PBE0 gives Ho2Ba3P4S16 (Pbcn) an energy of formation of -1.3 eV/atom.

r²SCAN+rVV10 predicts that dinickel boride (Ni2B) (I4/mcm) has a volume of 8 Å³/atom. In the lab, it shows a volume of 8.82 Å³/atom (diffraction).

r²SCAN+rVV10 predicts that lithium metaborate (LiBO2) (P2_1/c) has a volume of 9 Å³/atom. Experimentally, LiBO2 (P21/c) has a volume of 9.26 Å³/atom (diffraction).

LAK gives Zn2MoO7Te (P2_1) an energy of formation of -1.8 eV/atom.